Calculations on neutral Cu at an interstitial site (Cu<sub>i</sub>) in monoclinic CdHg<sub>4</sub>ZnS<sub>6</sub> (space group Cm) (relative to the pure elements, supercell of 36 atoms) with HSE06 (remark: doubtful: it includes the strain energy of another functional's geometry) yield a formation enthalpy of 1.7 eV.
With PBEsol, we obtain for the (10-10) surface of Ti3Pd3Ge2Si (space group P-62m) (17.0 Å film) a DOS within ~0.2 eV of E<sub>F</sub> of 0.779 states/eV per atom.
Calculations on a Nb atom occupying a vanadium lattice site (Nb<sub>V</sub>) in rhombohedral Sr<sub>3</sub>V<sub>2</sub>O<sub>8</sub> (space group R-3m) (1-in-4 replacement) with HSE06 yield a calculated widest DOS gap near the Fermi level E<sub>F</sub> of 5.314 eV and a calculated HOMO-LUMO energy gap ΔE<sub>HL</sub> of 5.314 eV. In experiments on undoped Sr3V2O8 (R-3m), the band gap is 3.45 eV (powder, 295 K, UV-visible diffuse reflectance).
Calculations on monoclinic ordered Sn<sub>0.5</sub>Ge<sub>0.25</sub>Si<sub>0.25</sub> (space group Pm) with PBEsol yield a DOS within ~0.4 eV of E<sub>F</sub> of 0.098 states/eV per atom.
With SevenNet-l3i5 (machine-learned potential), we obtain for a Sn atom occupying a Fe lattice site (Sn<sub>Fe</sub>) in tetragonal FePt<sub>3</sub> (space group P4/mmm) (1-in-8 replacement) an energy of substitution of -0.7 eV.
With DD-r²SCANH, we obtain for a Ge atom occupying a Sn lattice site (Ge<sub>Sn</sub>) in tetragonal Sn<sub>2</sub>TiO<sub>4</sub> (space group P4<sub>2</sub>/mbc) (1-in-8 replacement) a calculated widest DOS gap near the Fermi level E<sub>F</sub> of 2.171 eV and a calculated HOMO-LUMO energy gap ΔE<sub>HL</sub> of 2.171 eV. Experimentally, Sn2TiO4 (P42/mbc) has an optical gap of 1.5 eV (roughly, the onset of the photovoltage, at an unstated temperature, by surface photovoltage spectroscopy, on a powder).
Calculations on Mo substituting for Sb in Y6Sb2As3Te (space group P-1) (1 in 6) with HSE06 yield a DOS within ~0.4 eV of E<sub>F</sub> of 0.211 states/eV per atom, a spin polarization near E<sub>F</sub> of -3.94 % and a maximum local spin moment of 1.772 Bohr magnetons.
With r2SCAN, we obtain for the neutral S vacancy (V<sub>S</sub>) (3-fold site) in tetragonal Hf<sub>4</sub>CuS<sub>8</sub> (space group I-4m2) (periodic cell with 26 atoms) (remark: doubtful: the cell's symmetry or starting geometry may have kept it from a lower structure) an average outward movement of the atoms coordinating the defect site of 0.331 Å and a max. displacement of host atoms of 0.355 Å.
With HSE06, we obtain for the (11-20) surface of Ti2GaN (space group R3m) (4.4 Å film) a calculated E<sub>g</sub> of 0.0 eV.
With r2SCAN, we obtain for triclinic MgHgZn<sub>2</sub>TeSe<sub>3</sub> (space group P1) a m<sub>h</sub>* (harmonic average over directions) of 0.277 m₀, a Hill shear modulus of 20.59 GPa, a Young's modulus E in the Hill approximation of 54.67 GPa, a ΔE<sub>mix</sub> vs. I-4 MgHgZn<sub>2</sub>Te<sub>4</sub> and I-4 MgHgZn<sub>2</sub>Se<sub>4</sub> of 10.34 meV/atom, a VRH Poisson's ratio of 0.328 and a v<sub>L</sub> (polycrystal) of 3.783 km s⁻¹.
Calculations on hexagonal W<sub>3</sub>S<sub>2</sub>Se<sub>4</sub> (space group P-6m2) with r²SCAN+rVV10 yield a volume per atom of 20 Å³ per atom.
With r2SCAN, we obtain for a Ge atom occupying a C lattice site (Ge<sub>C</sub>) (site 2 of 2) in orthorhombic Ti<sub>4</sub>C<sub>3</sub>O (space group Cmmm) (1-in-12 replacement) an energy of substitution of 4.1 eV.
Calculations on a neutral Si interstitial in Sn6Ge7Si3 (space group Pm) (32-atom cell, from the pure elements) with MACE-MPA-0 (machine-learned potential) yield a formation enthalpy of 1.8 eV.
Calculations on monoclinic ordered Cs<sub>2</sub>As<sub>0.5</sub>P<sub>2.5</sub> (space group Cm) with rSCAN (remark: doubtful: it includes the strain energy of another functional's geometry) yield a ΔE<sub>mix</sub> vs. Fmmm Cs<sub>2</sub>As<sub>3</sub> and Fmmm Cs<sub>2</sub>P<sub>3</sub> of 9.456 meV/atom.
Calculations on the neutral W vacancy (Vac<sub>W</sub>) (next to 6 Te) in trigonal W<sub>2</sub>V<sub>2</sub>S<sub>5</sub>Te<sub>3</sub> (space group P3m1) (periodic cell with 36 atoms) with BEEF-vdW yield a DOS within ~0.4 eV of E<sub>F</sub> of 0.455 states/eV per atom, a spin polarization near E<sub>F</sub> of -16.70 %, a total magnetization of the cell of 5.241 Bohr magnetons and a maximum local spin moment of 0.959 Bohr magnetons.
Calculations on the orthorhombic SrMg<sub>2</sub>O<sub>3</sub>(100) surface (space group Immm) (10.0 Å thick film) with r²SCAN+D3(BJ)-ATM yield a valence band maximum below the vacuum level of 4.7 eV.
Calculations on V substituting for Ta in TaSi2 (space group P3112) (1 in 9) with r2SCAN yield an energy of substitution of 0.2 eV.
Calculations on a neutral Cd vacancy in CsMg3CdAs3 (space group Pmm2) (32-atom cell, from the pure elements) with HSE06 (remark: doubtful: it includes the strain energy of another functional's geometry) yield a formation enthalpy of 2.7 eV.
With LDA, we obtain for Se substituting for O (site 5 of 6) in Bi2Ti4O11 (space group P-1) (1 in 22) (remark: doubtful: it includes the strain energy of another functional's geometry) an energy of substitution of 6.2 eV.
Calculations on an Ag atom occupying a Sr lattice site (Ag<sub>Sr</sub>) in tetragonal Sr<sub>2</sub>SnO<sub>4</sub> (space group P4<sub>2</sub>/ncm) (1-in-8 replacement) with PBEsol yield an energy of substitution of 7.0 eV.
Calculations on a neutral native In interstitial (In<sub>i</sub>) in tetragonal InGa<sub>2</sub>AlAs<sub>4</sub> (space group I-4) (relative to the pure elements, supercell of 40 atoms) with AM05 (remark: doubtful: it includes the strain energy of another functional's geometry) yield a formation enthalpy of 3.6 eV.
Calculations on the monoclinic SbTeSe(100) surface (space group C2/m) (6.3 Å thick film) with HSE06 yield a calculated E<sub>g</sub> of 0.0 eV.
With r²SCAN+D3(BJ), we obtain for cubic Mg<sub>6</sub>ZrO<sub>8</sub> (space group Fm-3m) a calculated widest DOS gap near the Fermi level E<sub>F</sub> of 5.430 eV and a calculated HOMO-LUMO energy gap ΔE<sub>HL</sub> of 5.430 eV.
Calculations on the (100) surface of Nb4N5 (space group I4/m) (6.8 Å film) with PET-OMAD-S (machine-learned potential) yield a surface energy of 1.9 J/m^2.